{"compound": "rutile hafnia", "method": "HSEsol", "calculated least direct gap [eV]": 5.61, "calculated band gap with spin-orbit coupling [eV]": 5.61, "density [g/cm³]": 9.44, "energy above competing phases [meV/atom]": 56, "experiment": "HfO2 (phase not stated): smallest direct gap 5.9 eV, band gap 5.8 eV, density 10.2 g/cm³"}
{"compound": "MgZnO2", "space_group": "P4/nmm", "method": "DFT-HSE06", "calculated least direct gap [eV]": 4.79, "experiment": "MgZnO2 (alloy, P63mc): band gap 4.5 eV (film)"}
{"compound": "AgAs3Hg2O12Sr2", "space_group": "I41/acd, No. 142", "method": "DFT-HSE06", "calculated least direct gap [eV]": 2.62}
{"compound": "delafossite CoCuO2", "method": "r²SCANh", "calculated least direct gap [eV]": 2.80, "density [g/cm³]": 6.60, "energy above competing phases [meV/atom]": -20}
{"compound": "KO6TeV", "space_group": "Ima2, No. 46", "method": "r²SCAN+U", "calculated least direct gap [eV]": 2.48}
{"compound": "FH2KZn", "space_group": "Pnma, No. 62", "method": "DFT-HSE06", "calculated least direct gap [eV]": 4.93}
{"compound": "CaN2Sn", "space_group": "I41/amd, No. 141", "method": "DFT-HSE06", "calculated least direct gap [eV]": 2.26, "experiment": "CaN2Sn (R-3m): band gap 2.3 eV (UV-vis diffuse reflectance)"}
{"compound": "Cu2O9Pb8", "space_group": "P1, No. 1", "method": "r²SCAN+U", "calculated least direct gap [eV]": 1.98, "calculated band gap with spin-orbit coupling [eV]": 1.87}
{"compound": "ZrSiO4", "space_group": "I41/amd", "method": "PBE0", "calculated least direct gap [eV]": 7.56, "calculated band gap with spin-orbit coupling [eV]": 7.27, "density [g/cm³]": 4.66, "energy above competing phases [meV/atom]": -22, "experiment": "band gap 6.5 eV (body-centred tetragonal, approximate), density 4.7 g/cm³ (zircon, 298 K)"}
{"compound": "Ca2H4Pd", "space_group": "Pnma, No. 62", "method": "DFT-r2SCAN", "calculated least direct gap [eV]": 2.16}
{"compound": "AlGe2Si2As", "space_group": "P3m1", "method": "DFT-HSE06", "calculated least direct gap [eV]": 1.15}
{"compound": "bismuth pyrotitanate (Bi2Ti2O7)", "space_group": "Fd-3m, No. 227", "method": "DFT-HSE06", "calculated least direct gap [eV]": 3.92, "density [g/cm³]": 7.63, "energy above competing phases [meV/atom]": 60, "experiment": "band gap 3.0 eV"}
{"compound": "GeO5Sr3", "space_group": "P4/ncc, No. 130", "method": "DFT-HSE06", "calculated least direct gap [eV]": 4.63}
{"compound": "BaGe3O9Sr2", "space_group": "P-1, No. 2", "method": "DFT-HSE06", "calculated least direct gap [eV]": 5.13, "density [g/cm³]": 4.78, "energy above competing phases [meV/atom]": -5}
{"compound": "Mg8Mn2Ni3O13", "space_group": "P1, No. 1", "method": "r²SCAN+U", "calculated least direct gap [eV]": 2.90}
{"compound": "molybdenum(VI) oxide (MoO3)", "space_group": "R-3, No. 148", "method": "DFT-HSE06", "calculated least direct gap [eV]": 3.39, "experiment": "MoO3 (orthorhombic alpha-MoO3, Pnma): smallest direct gap 3.2 eV (nanostructure, diffuse reflectance spectroscopy)"}
{"compound": "CsCuS2", "space_group": "Cmcm, No. 63", "method": "DFT-r2SCAN", "calculated least direct gap [eV]": 1.39}
{"compound": "TlHoS2", "space_group": "R-3m", "method": "DFT-HSE06", "remark": "4f levels left out", "calculated least direct gap [eV]": 3.23}
{"compound": "Ag3LuTe3", "space_group": "P-31m, No. 162", "method": "r²SCAN+rVV10", "calculated least direct gap [eV]": 1.23}
{"compound": "As4Ca4FKNa4O16", "space_group": "I-4, No. 82", "method": "DFT-HSE06", "calculated least direct gap [eV]": 5.73}
{"compound": "Al2CdN4Sn", "space_group": "Pmn21, No. 31", "method": "DFT-HSE06", "calculated least direct gap [eV]": 2.51, "calculated band gap with spin-orbit coupling [eV]": 2.50}
{"compound": "Ba2Gd2O5", "space_group": "P4mm, No. 99", "method": "DFT-HSE06", "calculated least direct gap [eV]": 3.90, "calculated band gap with spin-orbit coupling [eV]": 3.79}
{"compound": "BiS3Sb", "space_group": "R3m, No. 160", "method": "DFT-r2SCAN", "calculated least direct gap [eV]": 0.98}
{"compound": "In2Li2NbRh2Ta", "space_group": "I-42d, No. 122", "method": "HSEsol", "calculated least direct gap [eV]": 1.32, "density [g/cm³]": 9.92, "energy above competing phases [meV/atom]": 11}